| Formula | Symmetry | Theory | Volume [Å³ per atom] | lab value |
|---|---|---|---|---|
| TiNbRhH2 | P4/nmm | r2SCAN | 10.5 | - |
| K2BaTa2O7 | I4/mmm | r2SCAN | 14.7 | - |
| Sc2Ga5Sn | P4/mmm | r2SCAN | 18.2 | - |
| InTeCl | Pmmn | PBE | 33.9 | - |
| Li6PCl3 | P3m1 | PBE | 19.2 | - |
| SrMoO4 | P4/nbm | r2SCAN+rVV10 | 14.3 | SrMoO4 (I41/a): volume = 14.71 Å³/atom (diffraction) |
| Sc2TeO6 | P312 | HSE06 | 11.8 | - |
| Na2PdSn3 | P4/mmm | r2SCAN+rVV10 | 23.0 | - |
| Sr3Ca | Pm-3m | r2SCAN | 53.2 | - |
| Sc2RuPd | Fm-3m | PBEsol | 16.5 | - |
| PrBiO3 | Pnma | r2SCAN | 16.3 | - |
| Ti2CoGa8 | P4/mmm | r2SCAN | 15.1 | - |
| AlTi4N5 | R3m | r2SCAN | 9.7 | - |
| Zr2SnH | I4/mcm | r2SCAN | 17.6 | - |
| Al3AsSe3 | Cm | r2SCAN+rVV10 | 24.2 | - |
| Na2GaAlSi2O8 | P-4 | r2SCAN | 13.3 | - |
| Hf2AuBe2 | P4/mbm | r2SCAN | 15.1 | - |
| HgIn2Se4 | C2/m | HSE06+D3 | 27.1 | HgIn2Se4 (I-4): volume = 28.00 Å³/atom (diffraction) |
| BaPtBr4 | I4/mcm | rev-vdW-DF2 | 32.4 | - |
| NaMgP | P4/nmm | r2SCAN | 21.3 | - |
| ReAlSi | Fmm2 | r2SCAN | 13.4 | - |
| Y2Rh3Zn14 | R-3m | r2SCAN | 15.6 | - |
| CsSi4(SeH)3Se7 | R3 | r2SCAN | 32.0 | - |
| Pd4AgInSi | P4/mmm | r2SCAN | 16.0 | - |
| BaIn4Sn | P6/mmm | r2SCAN | 29.7 | - |
| IrAsS | Pmn21 | r2SCAN | 16.9 | - |
| Ca2Ti3O8 | Cmm2 | r2SCAN | 13.1 | - |
| CaPbTeO6 | P312 | HSE06 | 14.0 | - |
| LiCaSb2 | P4/nmm | r2SCAN+rVV10 | 25.4 | - |
| VNiGa | F-43m | r2SCAN | 14.0 | - |
| CaN2 | Pa-3 | r2SCAN | 14.4 | - |
| TlPo | Fm-3m | r2SCAN+rVV10 | 34.0 | - |